Computed values

compound & functional & remark & ω_max(Γ) [1/cm] & expt. \\
\hline
rhombohedral Al4C3 & DFT (PBEsol) & without LO-TO splitting & 857 & highest zone-centre phonon 864 cm⁻¹ (the highest of six Raman-active modes, at room temperature, by Raman spectroscopy, on a powder) \\